Formula  Symmetry  System  Theory  Volume per atom [A^3/atom]  lab value
Ti3V2N5  R-3m  at 15 GPa  DFT (PBEsol)  8.6  -
S  P3221  +0.75% biaxial strain in the (0001) plane  rev-vdW-DF2  23.8  unstrained S (Fddd): volume 25.52 Å³/atom (diffraction)
rock salt TiN  Fm-3m  +0.75% biaxial strain in the (001) plane  PET-OMAD-S (machine-learned potential)  9.4  unstrained TiN (Fm-3m): volume 9.49 Å³/atom (diffraction)
MoCrO6  Amm2  -  r2SCAN+rVV10  13.8  -
HgSnNP  P-6m2  -  rev-vdW-DF2  21.2  -
NbC  P-6m2  -  PET-OMAD-S (machine-learned potential)  11.3  NbC (Fm-3m): volume 11.16 Å³/atom (diffraction)
YLuSi2O7  C2  +1.6% uniaxial strain along [001]  DFT (PBEsol)  12.8  -
NaLiH2  P4/mmm  -  PBE+D3(BJ)  10.5  -
Nb2CN  R-3m  -  PET-OMat-S (machine-learned potential)  11.3  -
Sn3N4  P31c  -  MACE-MPA-0 (machine-learned potential)  17.3  -
B2 MgAg  -  -1.5% biaxial strain in the (111) plane  SevenNet-0 (machine-learned potential)  18.3  unstrained MgAg (Pm-3m): volume 17.64 Å³/atom (diffraction)
SiSn  Cm  -  DFT (PBE)  27.5  -